{"compound": "zinc-blende CdS", "space_group": "F-43m", "system": "temperature: 300", "method": "Boltzmann equation in r²SCAN+rVV10", "κ_l,avg (300 K, phonon BTE, r2SCAN) [W/m-K]": 12.83, "worst-direction phonon thermal conductivity k_ph at room temperature (Boltzmann transport, r2SCAN) [W/m-K]": 12.83, "max-to-min anisotropy ratio of the phonon thermal conductivity at room temperature from r²SCAN BTE calculations": 1.00, "r2SCAN+vdW average phonon linewidth-to-frequency ratio at room temperature [%]": 0.9, "Wigner coherence term as a fraction of the total lattice thermal conductivity at room temperature (r2SCAN, Boltzmann transport) [%]": 0.59, "observed": "CdS (P63mc): thermal conductivity = 20 W/(m K) (283 K, handbook value)"}
{"compound": "ScBiTe3", "space_group": "C2/c, No. 15", "system": "temperature: 300", "method": "Boltzmann equation in r²SCAN+D4", "κ_l,avg (300 K, phonon BTE, r2SCAN) [W/m-K]": 1.06, "worst-direction phonon thermal conductivity k_ph at room temperature (Boltzmann transport, r2SCAN) [W/m-K]": 0.59, "max-to-min anisotropy ratio of the phonon thermal conductivity at room temperature from r²SCAN BTE calculations": 2.81, "mean relative phonon linewidth at room temperature (BTE, r2SCAN) [%]": 3.04, "Wigner coherence term as a fraction of the total lattice thermal conductivity at room temperature (r2SCAN, Boltzmann transport) [%]": 14.92}
{"compound": "Ga2Te5", "space_group": "Cmc21, No. 36", "system": "temperature: 300", "method": "Boltzmann equation in r²SCAN+rVV10", "κ_l,avg (300 K, phonon BTE, r2SCAN) [W/m-K]": 2.63, "worst-direction phonon thermal conductivity k_ph at room temperature (Boltzmann transport, r2SCAN) [W/m-K]": 0.70, "max-to-min anisotropy ratio of the phonon thermal conductivity at room temperature from r²SCAN BTE calculations": 8.15, "mean relative phonon linewidth at room temperature (BTE, r2SCAN) [%]": 1.68, "Wigner coherence term as a fraction of the total lattice thermal conductivity at room temperature (r2SCAN, Boltzmann transport) [%]": 2.66}
{"compound": "BeMgTe2", "space_group": "I-42d, No. 122", "system": "temperature: 300", "method": "Boltzmann equation in r²SCAN+rVV10", "κ_l,avg (300 K, phonon BTE, r2SCAN) [W/m-K]": 15.39, "smallest principal value of the lattice thermal conductivity tensor at room temperature from r²SCAN with van der Waals interactions [W/m-K]": 14.2, "max-to-min anisotropy ratio of the phonon thermal conductivity at room temperature from r²SCAN BTE calculations": 1.13, "mean relative phonon linewidth at room temperature (BTE, r2SCAN) [%]": 0.49, "Wigner coherence term as a fraction of the total lattice thermal conductivity at room temperature (r2SCAN, Boltzmann transport) [%]": 0.74}
{"compound": "Co2ZnSe4", "space_group": "Fd-3m, No. 227", "system": "temperature: 300", "method": "Boltzmann equation in r²SCAN+rVV10", "κ_l,avg (300 K, phonon BTE, r2SCAN) [W/m-K]": 15.23, "worst-direction phonon thermal conductivity k_ph at room temperature (Boltzmann transport, r2SCAN) [W/m-K]": 15.23, "max-to-min anisotropy ratio of the phonon thermal conductivity at room temperature from r²SCAN BTE calculations": 1.00, "mean relative phonon linewidth at room temperature (BTE, r2SCAN) [%]": 0.60, "Wigner coherence term as a fraction of the total lattice thermal conductivity at room temperature (r2SCAN, Boltzmann transport) [%]": 2.00}
{"compound": "Co2MgO4", "space_group": "Fd-3m, No. 227", "system": "temperature: 300", "method": "Boltzmann equation in r²SCAN", "κ_l,avg (300 K, phonon BTE, r2SCAN) [W/m-K]": 64.32, "worst-direction phonon thermal conductivity k_ph at room temperature (Boltzmann transport, r2SCAN) [W/m-K]": 64.32, "max-to-min anisotropy ratio of the phonon thermal conductivity at room temperature from r²SCAN BTE calculations": 1.00, "mean relative phonon linewidth at room temperature (BTE, r2SCAN) [%]": 0.39, "Wigner coherence term as a fraction of the total lattice thermal conductivity at room temperature (r2SCAN, Boltzmann transport) [%]": 1.68}
{"compound": "Co2Al4O9", "space_group": "P-3c1", "system": "temperature: 300", "method": "Boltzmann equation in r²SCAN", "κ_l,avg (300 K, phonon BTE, r2SCAN) [W/m-K]": 36.52, "lowest directional κ_L at room temperature (r2SCAN) [W/m-K]": 35.7, "max-to-min anisotropy ratio of the phonon thermal conductivity at room temperature from r²SCAN BTE calculations": 1.07, "mean relative phonon linewidth at room temperature (BTE, r2SCAN) [%]": 0.49, "Wigner coherence term as a fraction of the total lattice thermal conductivity at room temperature (r2SCAN, Boltzmann transport) [%]": 1.74}
{"compound": "ZnO", "space_group": "F-43m, No. 216", "system": "temperature: 300", "method": "Boltzmann equation in r²SCAN", "κ_l,avg (300 K, phonon BTE, r2SCAN) [W/m-K]": 52.95, "worst-direction phonon thermal conductivity k_ph at room temperature (Boltzmann transport, r2SCAN) [W/m-K]": 52.95, "max-to-min anisotropy ratio of the phonon thermal conductivity at room temperature from r²SCAN BTE calculations": 1.00, "mean relative phonon linewidth at room temperature (BTE, r2SCAN) [%]": 0.72, "Wigner coherence term as a fraction of the total lattice thermal conductivity at room temperature (r2SCAN, Boltzmann transport) [%]": 0.50, "observed": "ZnO (wurtzite, P63mc): thermal conductivity = 60 W/(m K) (300 K)"}
{"compound": "BN", "space_group": "F-43m, No. 216", "system": "temperature: 300, grain: 20", "method": "Boltzmann equation in r²SCAN", "κ_l,avg (300 K, phonon BTE, r2SCAN) [W/m-K]": 849.81, "worst-direction phonon thermal conductivity k_ph at room temperature (Boltzmann transport, r2SCAN) [W/m-K]": 849.81, "max-to-min anisotropy ratio of the phonon thermal conductivity at room temperature from r²SCAN BTE calculations": 1.00, "mean relative phonon linewidth at room temperature (BTE, r2SCAN) [%]": 0.04, "Wigner coherence term as a fraction of the total lattice thermal conductivity at room temperature (r2SCAN, Boltzmann transport) [%]": 0.14, "average lattice thermal conductivity at room temperature for a grain size of 20 nm (r2SCAN) [W/m-K]": 67.3, "observed": "thermal conductivity = 760 W/(m K) (300 K)"}
{"compound": "orthorhombic ZnGeN2", "space_group": "Pna21", "system": "temperature: 300, grain: 20", "method": "Boltzmann equation in r²SCAN", "κ_l,avg (300 K, phonon BTE, r2SCAN) [W/m-K]": 65.10, "worst-direction phonon thermal conductivity k_ph at room temperature (Boltzmann transport, r2SCAN) [W/m-K]": 62.43, "max-to-min anisotropy ratio of the phonon thermal conductivity at room temperature from r²SCAN BTE calculations": 1.10, "mean relative phonon linewidth at room temperature (BTE, r2SCAN) [%]": 0.72, "Wigner coherence term as a fraction of the total lattice thermal conductivity at room temperature (r2SCAN, Boltzmann transport) [%]": 0.30, "average lattice thermal conductivity at room temperature for a grain size of 20 nm (r2SCAN) [W/m-K]": 6.8}
{"compound": "YAl3O6", "space_group": "C2/m", "system": "temperature: 300, grain: 20", "method": "Boltzmann equation in r²SCAN", "κ_l,avg (300 K, phonon BTE, r2SCAN) [W/m-K]": 15.60, "worst-direction phonon thermal conductivity k_ph at room temperature (Boltzmann transport, r2SCAN) [W/m-K]": 13.95, "max-to-min anisotropy ratio of the phonon thermal conductivity at room temperature from r²SCAN BTE calculations": 1.20, "mean relative phonon linewidth at room temperature (BTE, r2SCAN) [%]": 1.22, "Wigner coherence term as a fraction of the total lattice thermal conductivity at room temperature (r2SCAN, Boltzmann transport) [%]": 3.37, "average lattice thermal conductivity at room temperature for a grain size of 20 nm (r2SCAN) [W/m-K]": 7.2}
{"compound": "Ba3La(BO3)3", "space_group": "R-3", "system": "temperature: 300", "method": "Boltzmann equation in r²SCAN", "κ_l,avg (300 K, phonon BTE, r2SCAN) [W/m-K]": 0.80, "worst-direction phonon thermal conductivity k_ph at room temperature (Boltzmann transport, r2SCAN) [W/m-K]": 0.74, "max-to-min anisotropy ratio of the phonon thermal conductivity at room temperature from r²SCAN BTE calculations": 1.27, "mean relative phonon linewidth at room temperature (BTE, r2SCAN) [%]": 6.85, "Wigner coherence term as a fraction of the total lattice thermal conductivity at room temperature (r2SCAN, Boltzmann transport) [%]": 46.06}
{"compound": "CuAuGaAlTe4", "space_group": "I-4", "system": "temperature: 300", "method": "Boltzmann equation in r²SCAN+rVV10", "κ_l,avg (300 K, phonon BTE, r2SCAN) [W/m-K]": 1.64, "worst-direction phonon thermal conductivity k_ph at room temperature (Boltzmann transport, r2SCAN) [W/m-K]": 1.26, "max-to-min anisotropy ratio of the phonon thermal conductivity at room temperature from r²SCAN BTE calculations": 1.44, "mean relative phonon linewidth at room temperature (BTE, r2SCAN) [%]": 3.46, "Wigner coherence term as a fraction of the total lattice thermal conductivity at room temperature (r2SCAN, Boltzmann transport) [%]": 5.73}
{"compound": "AlNaSi2O6 jadeite", "system": "temperature: 300", "method": "Boltzmann equation in r²SCAN", "κ_l,avg (300 K, phonon BTE, r2SCAN) [W/m-K]": 9.52, "lowest directional κ_L at room temperature (r2SCAN) [W/m-K]": 8.10, "max-to-min anisotropy ratio of the phonon thermal conductivity at room temperature from r²SCAN BTE calculations": 1.52, "mean relative phonon linewidth at room temperature (BTE, r2SCAN) [%]": 1.32, "Wigner coherence term as a fraction of the total lattice thermal conductivity at room temperature (r2SCAN, Boltzmann transport) [%]": 6.34, "observed": "thermal conductivity = 6.661 W/(m K) (jadeite)"}
{"compound": "Ge4Te3Se", "space_group": "R3m, No. 160", "system": "temperature: 300", "method": "Boltzmann equation in r²SCAN+rVV10", "κ_l,avg (300 K, phonon BTE, r2SCAN) [W/m-K]": 2.10, "worst-direction phonon thermal conductivity k_ph at room temperature (Boltzmann transport, r2SCAN) [W/m-K]": 1.18, "max-to-min anisotropy ratio of the phonon thermal conductivity at room temperature from r²SCAN BTE calculations": 2.17, "mean relative phonon linewidth at room temperature (BTE, r2SCAN) [%]": 2.61, "Wigner coherence term as a fraction of the total lattice thermal conductivity at room temperature (r2SCAN, Boltzmann transport) [%]": 12.09}
{"compound": "Zn2AuGaTe4", "space_group": "I-42m", "system": "temperature: 300", "method": "Boltzmann equation in r²SCAN", "κ_l,avg (300 K, phonon BTE, r2SCAN) [W/m-K]": 1.51, "worst-direction phonon thermal conductivity k_ph at room temperature (Boltzmann transport, r2SCAN) [W/m-K]": 1.31, "max-to-min anisotropy ratio of the phonon thermal conductivity at room temperature from r²SCAN BTE calculations": 1.22, "mean relative phonon linewidth at room temperature (BTE, r2SCAN) [%]": 3.53, "Wigner coherence term as a fraction of the total lattice thermal conductivity at room temperature (r2SCAN, Boltzmann transport) [%]": 6.24}